How well do first-principles methods describe MnC4N6 (Pnnm)?

Volume
- experiment: 15.41 Å³/atom (diffraction)
- experiment: 15.27 Å³/atom (123 K, diffraction)
- calculated, r²SCAN: 15.47 Å³/atom